We ran DFT-PBEsol on ZnNd2BaO5 in I4/mcm, #140 and found that its volume is 14.4 Å³ per atom. Experimentally, ZnNd2BaO5 (I4/mcm) has a volume of 14.72 Å³/atom (diffraction).
We ran r2SCANh on alpha-Bi2O5Se and found that its volume is 16.1 Å³ per atom. In the lab, it shows a volume of 15.91 Å³/atom (293 K, diffraction).
When η-Ni2Ti4O is calculated with MS2, the volume is 12.7 Å³ per atom. Experimentally, Ni2Ti4O (Fd-3m) has a volume of 12.98 Å³/atom (diffraction).
We ran DFT (LDA) on CdYCsSe3 in Cmcm, #63 and found that its volume is 29.1 Å³ per atom. Experimentally, CdYCsSe3 (Cmcm) has a volume of 30.91 Å³/atom (153 K, diffraction).